With PW91, we obtain for Hf2TiC2N (P-3m1) a volume of 11.6 Å^3/atom.

Calculations on NbAl2Ir (P4/mmm) with DFT (PBEsol) yield a volume of 15.0 Å^3/atom.

With DFT-LDA, we obtain for HfTaC2 (P-3m1, #164) a volume of 11.9 Å^3/atom.

Calculations on Ir2B (Fm-3m, #225) with MACE-MPA-0 (machine-learned potential) yield a volume of 12.4 Å^3/atom.

Calculations on SnPdMgAg (F-43m, #216) with PET-OMAD-S (machine-learned potential) yield a volume of 17.4 Å^3/atom.

With DFT-LDA, we obtain for CuScO2 (R-3m) a volume of 10.1 Å^3/atom. Experimentally, CuScO2 (P63/mmc) has a volume of 12.77 Å³/atom (100 K, diffraction).

With TPSS, we obtain for rock-salt BaO (Fm-3m) a volume of 21.3 Å^3/atom.

Calculations on ordered Mg0.5Zn0.5O (P-6m2, #187) (under biaxial strain of -3% in the (0001) plane) with rigid-ion Morse (force field) yield a volume of 10.6 Å^3/atom.

Calculations on B3 beryllium telluride (uniaxially strained by +2% along [111]) with DFT (PBEsol) yield a volume of 22.3 Å^3/atom.

With GFN1-xTB (tight binding), we obtain for AlInPAs (P3m1, #156) (under biaxial strain of +2.4% in the (0001) plane) a volume of 24.5 Å^3/atom.

With DFT (PBEsol), we obtain for TiTaC2 (P4/mmm, #123) a volume of 10.5 Å^3/atom.

With DFT (PBEsol), we obtain for ZnSnSe2 (P-4m2, #115) a volume of 28.8 Å^3/atom.

With GFN1-xTB (tight binding), we obtain for TiN (titanium nitride) a volume of 9.2 Å^3/atom. In the lab, it shows a volume of 9.51 Å³/atom (diffraction).

With PET-OMAD-S (machine-learned potential), we obtain for Rb3KBr4 (Pm-3m) a volume of 39.0 Å^3/atom.

Calculations on InP (indium phosphide) (uniaxially strained by -2.4% along [110]) with TPSS yield a volume of 26.0 Å^3/atom. When unstrained InP (F-43m) is measured, the volume is 25.41 Å³/atom (diffraction).

Calculations on zinc-blende AlP (F-43m) (+1% biaxial strain in the (001) plane) with r2SCAN meta-GGA yield a volume of 20.7 Å^3/atom.